DFT results

Si11 Sn3 [R3m] was studied in GGA-PBEsol, where its elastic stiffness coefficient c44 equals 41.74 GPa, its Poisson's ratio ν_H in the Hill approximation equals 0.256, its calculated Vickers hardness (empirical relation) equals 6.657 GPa, its polycrystalline longitudinal sound velocity equals 6.239 km/s, its polycrystalline shear wave velocity equals 3.571 km/s and its Debye temperature from elastic constants equals 416.4 K. Within HSE, rhombohedral Al₄C₃ [R3̄m] is found to have a theoretical smallest direct gap of 2.927 eV. Within HSE12s, Hf1 Ir1 [P4/mmm] (at the lattice parameters of NbIr) is found to have a minimum optical phonon frequency ω_min at the Γ point (imaginary modes negative) of 139.1 1/cm. Within PET-OMAD-S (machine-learned potential), Pb1 Pd1 Ti6 [Pm3̄] is found to have a volume of 16.6 Å^3/atom. Within HSE06+D3(BJ), P1 Se2 [C2] is found to have a theoretical band-gap energy of 1.79 eV. Ag1 La1 Mg1 P2 [P3m1] was studied in GGA-PBEsol, where its volume equals 21.3 Å^3/atom. As1 Ga1 In4 Sb4 [Imm2] (biaxially strained by +1.2% in the (001) plane) was studied in LDA, where its volume equals 31.6 Å^3/atom. Within PET-OMat-S (machine-learned potential), Cu2 Ni1 Sn4 [C2/m] (+1% axial strain in the [001] direction) (remark: without LO-TO splitting) is found to have a highest Γ-point phonon frequency of 216 1/cm. Al1 Cs2 H5 [P4/mmm] was studied in HSE, where its theoretical band-gap energy equals 3.17 eV. HgTe [F-43m] (+2.4% biaxial strain in the (001) plane, other dimensions held) was studied in WC, where its minimum optical phonon frequency ω_min at the Γ point (imaginary modes negative) equals 117.9 1/cm. Gd3YIr6Ga2 [R3m] was studied in HSE, where its electronic DOS in a window of about ±0.4 eV centered on the Fermi energy equals 0.412 states/eV per atom, its DOS spin polarization near E_F equals 6.06 %, its highest spin magnetic moment among all atomic sites equals 7.114 μ_B and its ΔH_mix relative to Y₂Ir₃Ga (R3̄m) and Gd₂Ir₃Ga (R3̄m) equals 0.688 meV atom⁻¹. Within evGW0@r2SCAN, Li2HfI6 [R-3] is found to have a theoretical band-gap energy of 4.10 eV. Within HSE12s, S1 Te2 Zr1 [P2₁/m] is found to have a theoretical band-gap energy of 0.00 eV. C1 Ge1 Si8 Sn2 [Cm] was studied in GGA-PBEsol, where its isotropic shear modulus μ (Hill approximation) equals 52.41 GPa, its isotropic Young's modulus in the Voigt–Reuss–Hill (VRH) scheme equals 130.8 GPa, its frequency of the highest optical mode at Γ in the computed cell equals 675.0 1/cm, its ΔH_mix relative to SnSi₄C (P3m1) and SnSi₄Ge (P3m1) equals 12.22 meV atom⁻¹, its Poisson's ratio ν_H in the Hill approximation equals 0.248 and its calculated Vickers hardness (empirical relation) equals 7.914 GPa. Co1 Ir3 Sb4 Te4 [R3] (+2.4% (0001) biaxial strain, out-of-plane dimension fixed) was studied in r²SCAN (remark: without LO-TO splitting), where its highest Γ-point phonon frequency equals 215 1/cm. Within r2SCAN+SOC, Ag1 Al1 Au1 Y1 [Imm2] is found to have an electronic DOS in a window of about ±0.4 eV centered on the Fermi energy of 0.361 states/eV per atom. Nb3 Ni2 Ta1 [Fmm2] (at the lattice parameters of TaW₃Ni₂) was studied in r²SCAN, where its electronic DOS in a window of about ±0.2 eV centered on the Fermi energy equals 1.015 states/eV per atom. L12-ordered AgCu₃ (at the lattice parameters of PdCu₃) was studied in LDA, where its minimum optical phonon frequency ω_min at the Γ point (imaginary modes negative) equals 147.8 1/cm. In2 Mn1 S4 Sn1 [I4̄2m] was studied in r2SCANh, where its highest spin magnetic moment among all atomic sites equals 4.454 μ_B. Within PBEsol+D3, InS [R-3m] (+4.5% shear strain between [11-20] and [0001]) is found to have a total energy per atom referenced to zero strain of 2.086 meV atom⁻¹ and a shear stress of 0.591 GPa. Al3 As1 P2 [P4̄m2] was studied in r²SCAN, where its minimum optical phonon frequency ω_min at the Γ point (imaginary modes negative) equals 81.47 1/cm, its directionally averaged lattice thermal conductivity κ_L at 300 K equals 49.24 W/(m·K), its κ_lat ⊥ c at 300 K equals 58.99 W/(m·K), its lattice thermal conductivity parallel to c (300 K) equals 29.76 W/(m·K) and its mean phonon thermal conductivity κ_ph at 300 K, excluding phonon-isotope scattering equals 49.24 W/(m·K). Cl2 F1 Rb1 [P4/mmm] was studied in GGA-PBEsol, where its low-frequency dielectric constant equals 47.0. Within r²SCAN, Li2CdSnTe2Se2 [Fmm2] (remark: doubtful) is found to have a harmonic average of the effective mass of holes over crystal directions of 0.432 m0. Ge2 O8 Si1 Sn1 [P4̄] was studied in HISS, where its effective mass of electrons equals 0.59 m0. Within PET-OMAD-S+D3(BJ) (machine-learned potential), In3 Sc3 Se8 Ti1 [R3̄m] is found to have a volume of 23.2 Å^3/atom. K1 Na1 Nb2 O6 [Pm] (-2.25% (001) biaxial strain, out-of-plane dimension fixed) was studied in DD-PBE0, where its theoretical smallest direct gap equals 4.468 eV. Within TASK, Cd3 S2 Te2 Zn1 [P3m1] (external pressure of 4.5 GPa) is found to have a theoretical band-gap energy of 1.45 eV. Within r²SCAN, Mg1 Se3 Te2 Zn4 [R3m] is found to have a volume of 25.9 Å^3/atom. Within PBEsol+DMFT, LaFeSb2 [P4/nmm] (remark: not the ground state) is found to have a largest paramagnetic-state d-shell local moment at long times of 1.258 μ_B, a largest instantaneous d-shell magnetic moment of 2.079 μ_B and a m*/m_band of 1.946. In the lab, unstrained Ge1 O6 Se2 (P21/c) shows a band gap of 5.27 eV (powder, optical diffuse reflectance). Within HSE, Ge1 O6 Se2 [P2₁/c] (biaxially strained by +0.5% in the (100) plane) is found to have a theoretical smallest direct gap of 5.829 eV. Al2 Bi3 Ga3 Sb2 [C2] (biaxially strained by +2.4% in the (001) plane) was studied in SevenNet-l3i5 (machine-learned potential) (remark: without LO-TO splitting), where its highest Γ-point phonon frequency equals 221 1/cm. Ge3 Si1 Sr1 [I4mm] was studied in HSE (remark: without LO-TO splitting), where its highest Γ-point phonon frequency equals 311 1/cm.